First-principles data

According to PBEsol+U, tetragonal GaInAu2Se4 [I-4, no. 82] has a calculated energy band gap of 0.00 eV.

At the DD-PBE0 level, orthorhombic Al3ScN4 [Amm2, no. 38] shows a calculated energy band gap of 4.33 eV.

According to DD-RSH-CAM, wolframite-type WMgO4 has a calculated energy band gap of 5.90 eV. Measurements on it find a band gap of 4.06 eV (wolframite, direct, optical absorption).

At the hybrid DFT (HSE06) level, trigonal Zn2MgF6 [P-31m, no. 162] (under an applied pressure of 8 GPa) shows a calculated energy band gap of 7.23 eV.

At the DFT-PBEsol level, monoclinic Al4MoTi3 [C2, no. 5] shows a calculated energy band gap of 0.00 eV.

At the HSE12 level, B1 PbSe (-1.2% isotropic strain within the (110) plane) shows a calculated energy band gap of 0.76 eV. Measurements on unstrained PbSe (Fm-3m) find a band gap of 0.26 eV (295 K, optical absorption edge).

According to DFT-PBEsol, monoclinic NaO3 [P21, no. 4] (under an applied pressure of 5 GPa) has a calculated energy band gap of 0.00 eV.

At the hybrid DFT (HSE06) level, beta-ZrSi [Cmcm] (+2.4% uniaxial strain along [010]) shows a calculated energy band gap of 0.00 eV. In the lab, unstrained ZrSi (B27, Pnma) shows a band gap of 0 eV (metallic, no gap).